Formula, Symmetry, System, Method, Result, measured
rhombohedral Dy4Hg, "R-3m, no. 166", -, r2SCAN, density 9.87 g/cm³; states at Fermi level 1.58 per eV per atom, -
PdAu, R-3m, (01-12) surface, r2SCAN+rVV10, surface energy 1.55 J/m², -
monoclinic CeRuSn, "C2/m, no. 12", -, r2SCAN+rVV10, net moment 0.00 μB per atom, "saturation moment per atom = 0.2367 μB (monoclinic CeCoAl-type 3c superstructure, single crystal, along c, 1.8 K, vibrating sample magnetometry)"
triclinic Na6MgZr3Si2O8(PO4)4, "P1, no. 1", -, G0W0@r2SCAN, "calculated excess of the least direct gap over the band gap by G0W0, before the exciton 0.00 eV", -
tetragonal ZrZnGe2, "P4/nmm, no. 129", (113) face, r2SCAN, surface energy 1.23 J/m², -
Ge2Te3, C2/m, -, r2SCAN+rVV10, exfoliation energy 14.7 meV/Å²; depth of a free layer's highest filled level below the vacuum's 5.529 eV; net moment of a free layer 0 μB per nm²; calculated excess of a free layer's least direct gap over its band gap 0.13 eV; calculated excess of a free layer's band gap over the crystal's 0.65 eV, -
rhombohedral Li3Ca2, "R-3m, no. 166", -, r2SCAN, density 1.11 g/cm³; energy above competing phases 25 meV/atom; cohesive energy 1.78 eV/atom; states at Fermi level 0.81 per eV per atom, -
orthorhombic ErCu6Al6, "Immm, no. 71", -, r2SCAN, "mean linear thermal expansion at 300 K in the full quasi-harmonic approximation by r2SCAN 13.9 10⁻⁶/K; share of the positive part of the expansion at 300 K that modes with a negative Grüneisen parameter cancel, by r2SCAN 0.00 %", -
monoclinic HfVO4, "P2/c, no. 13", -, r2SCAN+U, energy of formation -3.17 eV per atom, -
tetragonal MgPt5Ge, "P4/mmm, no. 123", neutral vacancy on the platinum sublattice, r2SCAN with the RPA's correction, energy of a vacancy of Pt with the RPA's correction 1.46 eV, -
tetragonal Nb5W3, "P4/mmm, no. 123", -, r2SCAN, volume 17.1 Å³ per atom, -
rhombohedral Ti3Bi2, "R-3m, no. 166", -, r2SCAN, net moment 0.00 μB per atom, -
rhombohedral GaAlO2, "R-3m, no. 166", (0001) face, r2SCAN, work function 4.24 eV, -
rhombohedral Sc3InS6, "R3, no. 146", -, r2SCAN+rVV10, density 3.45 g/cm³; energy above competing phases 41 meV/atom; cohesive energy 5.19 eV/atom, -
C4O2N10, P21/c, -, HSE06, calculated band gap 3.66 eV, -
Fe5AlSi4, P4/mmm, interstitial H, r2SCAN, binding energy of one added H atom -0.52 eV; volume that one added H atom takes up 2.1 Å³; change of the cell's net moment with one H atom added 0.00 μB, -